DFT results

- (101) CaCu$_{4}$Zn$_{4}$ surface (#87), 3.8 Å film: PBEsol (remark: doubtful) density of states within about 0.2 eV of the Fermi level 0.292 states/eV per atom
- Rh3Sn (I4/mmm), (100) surface, 7.9 Å film: r2SCAN+rVV10 density of states within about 0.2 eV of the Fermi level 0.925 states/eV per atom
- MnFe3Co4Ni8 (Pmm2): MACE-MPA-0 (machine-learned potential) shear modulus (Hill average) 93.80 GPa, Young's modulus (Hill average) 241.0 GPa, Poisson's ratio (Hill average) 0.285
- Co$_{2}$Al$_{5}$ (#194), In replacing Al ($\mathrm{In_{Al}}$) (next to 10 Al and 3 Co), 1 in 20: OFR2 density of states within about 0.4 eV of the Fermi level 0.290 states/eV per atom
- Ag$_{3}$Cu$_{2}$ (#129): r2SCAN+D3(BJ)-ATM volume 14.8 Å³/atom
- Sr$_{3}$Ga$_{3}$Al$_{2}$ (#11), neutral Sr vacancy defect ($\mathrm{Vac_{Sr}}$) (15-fold site), 32-atom cell: PBEsol density of states within about 0.4 eV of the Fermi level 0.446 states/eV per atom
- B2 PdAl (Pm-3m), Co substituting for Al, 1 in 16: r²SCAN (remark: doubtful) net spin moment of the cell 2.061 μB
- rock-salt indium(III) phosphide (#225), Hf replacing In ($\mathrm{Hf_{In}}$), 25% Hf: LDA density of states within about 0.4 eV of the Fermi level 0.300 states/eV per atom
- (100) PdAg$_{5}$ surface (#65), 8.1 Å film: vdW-DF2 work function 4.86 eV
- ordered W$_{0.5}$Mo$_{0.5}$Pd$_{2}$ (#123): HSE06 density of states within about 0.4 eV of the Fermi level 0.588 states/eV per atom
- (010) SrLaAgSTe$_{2}$ surface (#63), 7.2 Å film: HSE06 surface energy 0.42 J/m2
- (11$\bar{2}$0) B$_{5}$P$_{2}$AsSb$_{2}$ surface (#160), 6.9 Å film: r²SCAN mean distance to the nearest neighbour 2.009 Å, distance between the film's outermost nuclei 6.132 Å, shortest distance between two atoms 1.900 Å
- Yb4As3 (I-43d), neutral N interstitial, 28-atom cell, As-rich: SCAN (remark: doubtful: it includes the strain energy of another functional's geometry) formation energy 1.53 eV
- Ba$_{2}$Pd$_{3}$As$_{3}$ (#71), neutral Ba vacancy defect ($\mathrm{Vac_{Ba}}$) (next to 6 As and 8 Pd), 32-atom cell, from the pure elements: rev-vdW-DF2 (remark: doubtful: it includes the strain energy of another functional's geometry) formation energy 4.14 eV
- ordered Hf$_{2}$Ge$_{0.5}$Si$_{0.5}$ (#97): r²SCAN density of states within about 0.2 eV of the Fermi level 0.366 states/eV per atom
- NiAgRuCu$_{2}$Al$_{5}$ (#8): revTPSS (remark: doubtful: it includes the strain energy of another functional's geometry) formation energy -0.26 eV/atom
- Al$_{5}$NP$_{4}$ (#82), neutral Al vacancy defect ($\mathrm{Vac_{Al}}$) (next to 1 N), 30-atom cell, from the pure elements: r²SCAN formation energy 5.22 eV
- Rh$_{4}$NiZn, slab model of the (100) surface, about 13 Å thick (on the ordered crystal's own axes), with Co for the outermost Ni: HSE06 density of states within about 0.2 eV of the Fermi level 0.469 states/eV per atom, spin polarisation near the Fermi level -33.58 %, largest spin moment on one atom 2.482 μB
- WRh$_{3}$ (#221): PBEsol volume 13.9 Å³/atom; vs experimental value: WRh3 (P63/mmc): volume 14.00 Å³/atom (diffraction)
- ordered YTe$_{0.5}$Se$_{0.5}$ (#99), I replacing Te ($\mathrm{I_{Te}}$), 1 in 8: r2SCAN-L density of states within about 0.4 eV of the Fermi level 0.507 states/eV per atom
- (001) La$_{2}$WN$_{4}$ surface (#70), 13.1 Å film: r2SCAN+SOC ionization energy 5.11 eV
- Ba$_{2}$Pt$_{5}$Au$_{5}$ (#47), Hg replacing Au ($\mathrm{Hg_{Au}}$) (next to 2 Au and 4 Pt), 20% Hg: PBEsol density of states within about 0.4 eV of the Fermi level 0.440 states/eV per atom
- Sb$_{2}$SeTe$_{2}$, neutral Te-on-Sb antisite defect ($\mathrm{Te_{Sb}}$) (next to 2 Se and 4 Te) in a sheet, 20-atom cell: HISS (remark: doubtful) work function 4.86 eV
- (001) Ca$_{3}$CrN$_{3}$ surface (#63), 10.0 Å film: HSE06 calculated band gap 1.22 eV
- lithium iodate (#143): PBEsol+D3(BJ) calculated widest gap near the Fermi level 3.627 eV, calculated gap between filled and empty levels 3.627 eV; vs experimental value: LiIO3 (P63): band gap 4.37 eV (room-temperature experimental gap)
- (001) YIrGa surface (#62), 11.5 Å film: PBEsol surface energy 1.65 J/m2
- BaCdAsF (P4/nmm), (100) surface, 8.8 Å film: LDA calculated smallest direct gap 0.898 eV
- La$_{4}$Ni$_{3}$Pb$_{4}$ (#146), K replacing La ($\mathrm{K_{La}}$) (7-fold site), 1 in 12: r²SCAN substitution energy 1.34 eV
- TaWS$_{2}$Se$_{2}$ (#156), In replacing W ($\mathrm{In_{W}}$), 1 in 4: rev-vdW-DF2 substitution energy 4.04 eV
- Ga$_{4}$Al$_{3}$P$_{7}$ (#119), O replacing P ($\mathrm{O_{P}}$) (site 3 of 4), 7.14% O: r²SCAN calculated gap between filled and empty levels 0.000 eV
- (100) zirconium monosulfide surface (#129), 16.1 Å film: r²SCAN work function 3.28 eV
- Y$_{2}$RhAl$_{8}$ (#123): optPBE-vdW density of states within about 0.4 eV of the Fermi level 0.313 states/eV per atom